DFT results

SevenNet-0 (machine-learned potential) gives In2Pb7 (space group P-31m) a lowest optical phonon at the zone centre (negative if imaginary) of 15.31 cm⁻¹.
SevenNet-l3i5 (machine-learned potential) predicts that rhombohedral Zr2Mo2CrC5 (space group R3m, No. 160) (uniaxial strain ε = +2% along [0001]) has an energy relative to the unstrained cell of 3.715 meV/atom and a uniaxial stress, positive in tension of 5.432 GPa.
DFT (PBEsol) predicts that cubic thorium monosulfide (space group Fm-3m, No. 225) has a volume of 22.6 Å³/atom. Experimentally, it has a volume of 22.93 Å³/atom (diffraction).
DFT (LDA) gives LaYCu2O4 (space group P-3m1) a formation energy of -2.53 eV/atom.
hybrid DFT (HSE06) predicts that orthorhombic InB3N2P2 (space group Pmm2, No. 25) (+3% isotropic strain within the (010) plane) has a calculated band gap of 0.65 eV.
PET-OMAD-S (machine-learned potential) predicts that monoclinic Cu2HgPbS3Se (space group Cc, No. 9) has a bulk modulus of 61 GPa.
DFT (r2SCAN) predicts that orthorhombic Sc2MnCo3 (space group Cmmm, No. 65) (fixed Sc2MnRh3 cell) has a net magnetic moment of 0.88 μB/atom.
LDA+U predicts that BaMn2F6 (space group P-31m) has a largest spin moment on one atom of 4.544 μB.
HSE03 predicts that cubic Pd3In (space group Pm-3m, No. 221) (uniaxial strain ε = -0.8% along [111]) has a density of states within about 0.2 eV of the Fermi level of 0.512 states/eV per atom and a mean Fermi velocity of 5.395 10⁵ m/s.
DFT (PBEsol) predicts that monoclinic ordered Hg0.2Cd0.8Se0.2Te0.8 (space group Cm, No. 8) (P = 4.5 GPa) has a volume of 30.3 Å³/atom.
hybrid DFT (HSE06) predicts that CrPt12Zn3 (space group P4/mmm) (-1.5% biaxial strain in the (001) plane, other dimensions held) has a net magnetic moment of 0.16 μB/atom.
HSEsol predicts that tetragonal CdSn4S2Te3 (space group I4/mmm, No. 139) has a volume of 27.6 Å³/atom.
DFT (r2SCAN) gives tetragonal Cr8Al (space group I4/mmm, No. 139) (uniaxial strain ε = +1% along [001]) a volume of 11.6 Å³/atom.
DFT (PBEsol) gives trigonal Ba3La6Fe2Co (space group P-31m, No. 162) a volume of 33.7 Å³/atom.
MACE-MPA-0 (machine-learned potential) predicts that rhombohedral KCd2Hg2As3 (space group R-3m, No. 166) has an elastic constant C44 of 8.59 GPa, a Poisson's ratio (Hill average) of 0.290, a longitudinal speed of sound in a polycrystal of 2.446 km/s, a transverse speed of sound in a polycrystal of 1.329 km/s and an elastic Debye temperature of 145.7 K.
hybrid DFT (HSE06) predicts that orthorhombic Sc2BiSe (space group Pmmn, No. 59) has a lowest optical phonon at the zone centre (negative if imaginary) of 39.94 cm⁻¹.
hybrid DFT (HSE06) predicts that tetragonal CuPS3 (space group P42/mnm, No. 136) (P = 2 GPa) has a volume of 20.2 Å³/atom.
MACE-MPA-0 (machine-learned potential) predicts that NaRuS3 (space group R-3) has a bulk modulus of 26 GPa.
DFT (r2SCAN) predicts that trigonal ordered Mg0.5Hg0.5S0.25Se0.75 (space group P3m1, No. 156) (remark: without LO-TO splitting) has a highest zone-center phonon frequency of 351 cm-1.
DFT (PBEsol) gives Al2B6P2Sb5As (space group Cm) a volume of 18.0 Å³/atom.
DFT (r2SCAN) gives triclinic ordered Si0.5Ge1.5N2O (space group P1, No. 1) (+3% isotropic strain within the (001) plane) a calculated smallest direct gap of 3.422 eV.
DFT (PBEsol) gives Sr2FeNbO6 (space group C2/m) (remark: not the ground state) a density of 5.656 g/cm³, a mean distance to the nearest neighbour of 2.089 Å, a lattice constant a of 9.666 Å, a lattice constant b of 5.579 Å, a lattice constant c of 5.618 Å and a β of the conventional cell of 125.5 °.
DFT (LDA) predicts that TaW2 (space group Fd-3m) has a density of states within about 0.2 eV of the Fermi level of 0.941 states/eV per atom.
DFT (r2SCAN) predicts that cubic Pd7Tl (space group Fm-3m, No. 225) (fixed Pd7Al cell) has a mean distance to the nearest neighbour of 2.750 Å and a mean distance from the Tl site to its 12 nearest neighbours of 2.750 Å.